Calculated properties

Al₄TeSeS₂ (P3m1), under biaxial strain of +1% in the (0001) plane by PBE+D3(BJ) -> theoretical VBM–CBM gap 0.63 eV
Ba₃Ti₂SnO₉ (Cmm2) by RPBE (remark: doubtful) -> directionally averaged hole effective mass (harmonic mean) 1.222 m_e
HfNbW₂Mo₂ (Imm2) by PET-MAD-S 1.6 (machine-learned potential) -> lowest zone-center optical phonon frequency (negative if imaginary) 124.2 cm-1
NaNd₄Fe₁₀As₁₀ (I4/m) by PBE -> formation enthalpy -0.56 eV atom⁻¹
HfNb₂CN₂ (Imm2), uniaxial strain ∥ [010]: +1.2% by PBEsol -> cell volume per atom 11.1 Å3/atom
YCo₄Ga₈ (I4/mmm) by PBE -> maximum local spin moment 0.000 Bohr magnetons
LaV₆Sn₅ (R3̄m) by PBE -> a 5.605 angstrom, lattice constant c 50.17 angstrom
Nb₂AsP (Pc), at 3 GPa by PET-OMAD-S+D3(BJ) (machine-learned potential) -> cell volume per atom 15.6 Å3/atom
Fe₅Co₆Pt₂Ni (P4mm), +3% uniaxial deformation along [110], cell otherwise fixed by PET-OMat-S (machine-learned potential) -> E(ε) − E(0) 9.928 meV per atom, applied uniaxial stress (σ > 0 for tension) 8.568 GPa
NbMnCoAl (F4̄3m) by PBE (remark: doubtful: it includes the strain energy of another functional's geometry) -> formation enthalpy -0.29 eV atom⁻¹
Li₃As (Fm3̄m) by PBEsol -> cell volume per atom 14.3 Å3/atom; vs measured: Li3As (P63/mmc): volume = 16.27 Å³/atom (diffraction)
Fe₂CoAu (P4/mmm), under biaxial strain of -4.5% in the (110) plane by EAM (force field) -> E(ε) − E(0) 61.94 meV per atom, mean biaxial stress (tension positive) -19.93 GPa